First-principles data

Ag1 Au3 Zn4 in R-3m by MACE-MPA-0 (machine-learned potential) => mean atomic volume 16 Å3/atom
Cd3 S2 Se2 Zn1 in Amm2 by PBEsol => mean atomic volume 21 Å3/atom
Cu1 Li5 Zn1 in C2 by PBEsol => mean atomic volume 15 Å3/atom
Al3 Ga1 La4 in C2/m by r²SCAN => mean atomic volume 26 Å3/atom
Ta2Pd in P4/nmm by rVV10 => mean atomic volume 18 Å3/atom
CaLaRh2Sn4 in P-1 by PBEsol => mean atomic volume 22 Å3/atom
Mg2 Se1 Te1 in P4/mmm by mBEEF => mean atomic volume 23 Å3/atom
K1 O4 S1 in P-1 by MACE-MPA-0 (machine-learned potential) (remark: doubtful: it relaxed to a cell whose proportions differ from the given one's by over 8%) => mean atomic volume 17 Å3/atom [experiment: volume 14.60 Å³/atom (diffraction)]